DFT results

| Formula | Space group | System | experimental value | Theory | Remark | Work function [eV] |
|---|---|---|---|---|---|---|
| Au6Ag2Zn3 | C2/m, No. 12 | (100) surface plane, 9.2 Å slab | - | DFT (PBEsol) | - | 4.69 |
| Sr4Mg3 | - | (110) thin film, approximately 9 Å thick, with Al on the outermost Mg sites | - | HSE06 hybrid DFT | - | 2.60 |
| K2N2Cl | - | (010) thin film, ~8 Å thick, indexed on the ordered crystal's axes | - | MS-PBEl | - | 1.28 |
| MoRu6 | C2/m, No. 12 | (100) surface plane, 8.4 Å slab | - | optB86b-vdW | - | 4.65 |
| Ta2Ru3Al | P4/mmm, No. 123 | (101) surface plane, 11.8 Å slab | - | optB88-vdW | - | 3.61 |
| AgCu5Zn4 | P4/mmm, No. 123 | (101) surface plane, 5.7 Å slab | - | HSE06 hybrid DFT | - | 4.11 |
| La2Fe2P2N | C2/m, No. 12 | (110) surface plane, 10.4 Å slab | - | AM05 | - | 1.57 |
| MgPt5Pd2 | I4/mmm, No. 139 | (100) surface plane, 9.7 Å slab | - | r2SCAN meta-GGA | - | 5.15 |
| Ti3CoS6 | R-3, No. 148 | (11-20) surface plane, 5.7 Å slab | - | DFT-LDA | - | 5.34 |
| Mn8N | Fm-3m, No. 225 | (111) surface plane, 12.4 Å slab | - | DFT (PBEsol) | doubtful | 5.19 |
| NbMo4 | I4/m, No. 87 | (110) surface plane, 15.0 Å slab | - | HISS | - | 3.88 |
| WRuNi2 | I-4m2, No. 119 | (100) surface plane, 7.4 Å slab | - | HSE06 hybrid DFT | - | 4.63 |
| Ca2Pd6Sb | C2/m, No. 12 | (100) surface plane, 19.0 Å slab | - | HSE06 hybrid DFT | - | 3.82 |
| MnCo2Ga8 | Cmmm | (110) surface, 6.4 Å film | - | HSE06 hybrid DFT | doubtful | 3.97 |
| Ti2TaW2Mo4 | C2/m, No. 12 | (001) surface plane, 13.4 Å slab | - | r2SCAN meta-GGA | - | 4.58 |
| AgSn2Bi | P2_1/m, No. 11 | (100) surface plane, 7.9 Å slab | - | DFT (PBEsol) | - | 4.05 |
| Ni2Cu7 | P-31m, No. 162 | (10-10) surface plane, 15.0 Å slab | - | DFT (PBEsol) | - | 4.49 |
| WTe2 | Pmn2_1, No. 31 | nanosheet, 1-layer | WTe2 (Pmn21): work function 4.9 eV ((001) face, laser ARPES) | mBEEF | - | 4.72 |
| TiTa2W2Mo4 | C2/m | (100) surface, 12.8 Å film | - | r2SCAN+SOC | - | 4.27 |
| C49 ZrSi2 | - | (100) surface plane, 5.5 Å slab | ZrSi2 (Cmcm): work function 3.9 eV (approximate mid-value of reported values) | r2SCAN meta-GGA | - | 4.44 |
| Y3NiIn3Sn2 | P-62m, No. 189 | (10-10) surface plane, 6.5 Å slab | - | DFT (PBEsol) | doubtful | 3.67 |
| Ti3SnC | P4/mbm, No. 127 | (100) surface plane, 5.9 Å slab | - | DFT-LDA | - | 3.20 |
| LaPdGe2 | Cmcm, No. 63 | (001) surface plane, 6.6 Å slab | - | HSE06 hybrid DFT | - | 3.81 |
| Sc2N | P6_3mc, No. 186 | (11-20) surface plane, 8.0 Å slab | - | DFT (PBEsol) | - | 3.05 |